Calculated properties

A15 V₃Ga, uniaxially strained by +1.5% along [001] | PET-OMat-S (machine-learned potential) | volume: 13.7 Å³ per atom
body-centered cubic Co | DFT-PBE | volume: 11.1 Å³ per atom; vs experiment: Co (Fm-3m): volume = 11.13 Å³/atom (291 K, diffraction)
TiCrN₂ (titanium chromium nitride) (P-3m1, #164), (0001) in-plane biaxial strain of -1% | PET-OMat-S (machine-learned potential) | volume: 9.1 Å³ per atom
KLiTaNbO₆ (R3, #146) | MACE-MPA-0 (machine-learned potential) | volume: 13.2 Å³ per atom